First-principles data

Ba3Mg4Zn2Sb6 (P31m) by r2SCAN (remark: doubtful) -> me* 0.32 m0
tetragonal Hf5RhCo4 (P4/mmm) by PBEsol -> ΔHf -0.47 eV/atom
hexagonal Sc3Co2Al4 (P-6), spin-unpolarized by TPSS (remark: doubtful: it includes the strain energy of another functional's geometry) -> total energy with respect to the ferromagnetically initialised solution 27.53 meV per Co atom
rhombohedral SiCl3 (R-3) by PET-OMat-S+D3(BJ) (machine-learned potential) -> volume per atom 29.4 Å³ per atom
trigonal Zn6TeS5 (P31m) by LDA -> Debye temperature ΘD from the average sound velocity 314.8 K
trigonal ScAlSi2 (P-3m1) by r2SCAN -> single-crystal elastic constant C33 113.4 GPa, single-crystal elastic constant C44 46.56 GPa, Poisson's ratio νH in the Hill approximation 0.309, longitudinal sound velocity vl (polycrystalline) 6.821 km s⁻¹, vt (polycrystal) 3.583 km s⁻¹, Debye temperature ΘD from the average sound velocity 456.8 K
trigonal Rh4NiCu5 (P3m1), biaxially strained by +0.5% in the (0001) plane by PBEsol (remark: doubtful) -> density of states N(E) averaged over approximately EF ± 0.2 eV 1.062 states/eV per atom
monoclinic In4PbGe3Te4 (Pm), biaxially strained by +1.5% in the (001) plane by r²SCAN+rVV10 -> strain energy 3.277 meV atom⁻¹, mean in-plane stress (negative in compression) 1.069 GPa
monoclinic ordered RuAs1.5P0.5 (Pm) by PBEsol -> median photon energy of the optical transitions 3.392 eV
L12-ordered Cu3Ag by PBEsol -> volume per atom 12.7 Å³ per atom
elemental silver by LDA -> volume per atom 16.0 Å³ per atom; vs experiment: volume = 16.87 Å³/atom (diffraction)
tetragonal La2CoPt3Ge4 (P-4m2), ferromagnetic configuration by PBEsol -> magnetic moment per atom 0.11 μB/atom